Calculated properties

1. rhombohedral RuCo4Si10 (No. 166), +3% strain applied along the [0001] axis: GGA-PBE volume 13.4 Å³/atom
2. monoclinic Ge9C (No. 8), +3% isotropic strain within the (010) plane: GGA-PBEsol volume 21.3 Å³/atom
3. Sr2NiCoO6 (P4/mmm), -1.2% biaxial strain in the (100) plane: PET-OMat-S (machine-learned potential) volume 11.5 Å³/atom
4. tetragonal Ca3NiO4F (No. 140): PBE+U volume 12.7 Å³/atom
5. trigonal WNbS2Se2 (No. 156), -3% isotropic strain within the (0001) plane: GFN1-xTB (tight binding) volume 16.7 Å³/atom
6. LiNbO3-type ZnSnO3: GGA-PBE volume 11.7 Å³/atom
7. B4 ZnO: GGA-PBE volume 12.4 Å³/atom [lab value: volume 11.80 Å³/atom (diffraction)]
8. monoclinic ScTaMo2 (No. 10), -2% isotropic strain within the (001) plane: PET-OMAD-S (machine-learned potential) volume 16.5 Å³/atom
9. cubic RbWO3 (No. 221): r2SCAN meta-GGA volume 12.5 Å³/atom
10. epsilon-Fe3N: MACE-MPA-0 (machine-learned potential) volume 10.2 Å³/atom [lab value: volume 10.58 Å³/atom (diffraction)]
11. trigonal TaSi3C2Ge2 (No. 156), P = 6 GPa: GFN1-xTB (tight binding) volume 14.3 Å³/atom
12. ZrSe2 (P42/nmc): rVV10 volume 24.9 Å³/atom
13. tetragonal Au4Al5Zn3 (No. 111): PET-OMat-S (machine-learned potential) volume 18.8 Å³/atom
14. Sn3NbS5Se3 (P3m1): r2SCAN+D3(BJ) volume 22.8 Å³/atom
15. Ca2CdSnCl8 (P4mm), at 4.5 GPa: PBE+D3(BJ) volume 24.0 Å³/atom
16. Ga2Al2SbAs3 (Amm2), +1.5% uniaxial strain along [010]: PET-OMat-S (machine-learned potential) volume 25.4 Å³/atom
17. AuIn (Pm-3m): PBE+D3 volume 20.7 Å³/atom
18. Ta3NbC4 (C2/m), C2/m order with 46% unlike pairs: MACE-MPA-0 (machine-learned potential) volume 11.2 Å³/atom
19. trigonal LiAgB2Si2 (No. 164), P = 4.5 GPa: GGA-PBE volume 12.8 Å³/atom
20. monoclinic Ni4B3, +2% isotropic strain within the (001) plane: MACE-MPA-0 (machine-learned potential) volume 8.6 Å³/atom [lab value: unstrained Ni4B3 (C2/c): volume 8.52 Å³/atom (diffraction)]
21. monoclinic ordered In0.75Al0.25N (No. 6): r2SCAN+SOC volume 14.1 Å³/atom
22. monoclinic SrAg4PbO4 (No. 5), +1.5% isotropic strain within the (010) plane: MACE-MPA-0 (machine-learned potential) volume 19.2 Å³/atom
23. tetragonal ordered AlAs0.5Sb0.5 (No. 115): GGA-PBE volume 26.7 Å³/atom
24. Ge (Ia-3): PET-OMat-S (machine-learned potential) volume 21.8 Å³/atom [lab value: Ge (Fd-3m): volume 22.64 Å³/atom (298 K, diffraction)]